Simulation summary

HSE12 run on MoSi2-type Cr2Al, -2% uniaxial strain along [100] (remark: without LO-TO splitting) finished: top optical phonon = 455 cm-1
MACE-MPA-0 (machine-learned potential) run on β-W, +1% uniaxial strain along [110] finished: volume = 16.2 Å³/atom; vs experiment: unstrained W (Pm-3n): volume 16.42 Å³/atom (diffraction)
r²SCAN run on GaAlSSe2 in Cc, No. 9 finished: mean electronic relative permittivity = 5.655, long-wavelength refractive index (mean over directions) = 2.378
PBEsol run on SrSc2Se4 in Fd-3m finished: static permittivity = 17.6
HLE17 run on MgAuP in P4/nmm finished: density of states within about 0.2 eV of the Fermi level = 0.045 states/eV per atom
PBEsol+U run on AgZnNO4 in I-4, No. 82 finished: volume = 11.9 Å³/atom
GW (G0W0 from HSE06) run on Ga3BP4 in R3m, No. 160, +2% uniaxial strain along [0001] finished: theoretical band gap = 1.90 eV
PBEsol run on V2CuGa in P4/mmm, No. 123 finished: density of states within about 0.2 eV of the Fermi level = 0.887 states/eV per atom, mean Fermi velocity = 3.135 10⁵ m/s, Drude plasma energy (mean over directions) = 5.032 eV, Drude plasma energy (in the basal plane) = 5.647 eV, Drude plasma energy (along c) = 3.492 eV, resistivity times mean free path, ρλ (mean over directions) = 7.797 10⁻¹⁶ Ω m²
PBEsol run on NaAgO in Cmme, No. 67 finished: density = 5.372 g/cm³, mean distance to the nearest neighbour = 2.174 Å, lattice constant a = 5.608 Å, lattice constant b = 6.122 Å, lattice constant c = 5.289 Å, mean distance from the O site to its 2 nearest neighbours = 2.086 Å
PBEsol run on wurtzite MgTe in P6_3mc, No. 186, -2% uniaxial strain along [11-20] finished: volume = 33.2 Å³/atom; vs experiment: unstrained MgTe (P63mc): volume 32.42 Å³/atom (diffraction)
MVS run on Li2MoOF5 in Cm, No. 8 finished: net moment = 0.11 μB/atom
r²SCAN run on PbGeSi2O8 in Immm finished: energy of formation = -1.99 eV/atom
PET-MAD-S 1.6 (machine-learned potential) run on Mg2Zn4Se4STe in P1, No. 1 finished: energy of formation = -1.03 eV/atom
PBEsol run on CsAlH2 in Cmcm, No. 63 finished: theoretical band gap = 0.84 eV
PET-MAD-S 1.6+D3(BJ) (machine-learned potential) run on AgCuHgGeSe4 in I-4, No. 82 (remark: without LO-TO splitting) finished: top optical phonon = 256 cm-1
HISS run on HfIr3 in Pm-3m, No. 221, +1.5% shear strain between [001] and [110] finished: density of states within about 0.2 eV of the Fermi level = 0.411 states/eV per atom, mean Fermi velocity = 6.648 10⁵ m/s, energy relative to the unstrained cell = 2.696 meV/atom, shear stress = 3.760 GPa
HSE06+D3 run on HgPtCl6 in C2/m, No. 12, -1.5% uniaxial strain along [001] finished: theoretical smallest direct gap = 2.596 eV, energy relative to the unstrained cell = 0.510 meV/atom, uniaxial stress, positive in tension = -0.379 GPa
PBEsol run on In3GaAl2P6 in P-4m2 finished: long-wavelength refractive index (mean over directions) = 3.164
PBEsol run on ZrTiPt2Si2 in P-4m2, No. 115, -4.5% biaxial strain in the (001) plane (remark: without LO-TO splitting) finished: top optical phonon = 364 cm-1
HISS run on Be4CdTe5 in I-4m2, No. 119 finished: lowest optical phonon at the zone centre (negative if imaginary) = 44.43 cm⁻¹
r²SCAN run on InGa3P3Sb in R3m, No. 160 finished: lowest optical phonon at the zone centre (negative if imaginary) = 45.91 cm⁻¹
HSE12s run on ScPdAgZn in Imm2, No. 44 finished: volume = 17.0 Å³/atom
r²SCAN run on Y2Zn4AlGa3 in C222 finished: density of states within about 0.2 eV of the Fermi level = 0.208 states/eV per atom
optPBE-vdW run on In2Ga2PAs3 in R3m, No. 160, +3% biaxial strain in the (10-10) plane finished: energy relative to the unstrained cell = 14.71 meV/atom, mean in-plane stress, positive in tension = 2.946 GPa
r²SCAN run on MgSiO3 in R32, No. 155, at 8 GPa finished: change in volume = -3.214 %
r²SCAN run on AsTe2 in C2/m, No. 12, +4.5% shear strain between [001] and [010] finished: lowest optical phonon at the zone centre (negative if imaginary) = 38.35 cm⁻¹
r²SCAN run on FeAsSe in P2_1/c, No. 14 finished: lowest optical phonon at the zone centre (negative if imaginary) = 123.5 cm⁻¹
rSCAN run on MnAl in Pm-3m, No. 221, +0.8% biaxial strain in the (110) plane finished: net moment = 1.71 μB/atom
r²SCAN run on KMg4Bi3 in R-3m, No. 166 finished: mean electron mass = 0.08 m_e
mBEEF run on ScIrGa in P-6m2, No. 187 finished: density of states within about 0.2 eV of the Fermi level = 0.515 states/eV per atom, mean Fermi velocity = 5.002 10⁵ m/s
r2SCAN+rVV10 run on TiW2 in P-3m1 finished: volume = 15.8 Å³/atom
PET-OMat-S (machine-learned potential) run on NbSi2 in Cmcm, No. 63 finished: lowest optical phonon at the zone centre (negative if imaginary) = 95.81 cm⁻¹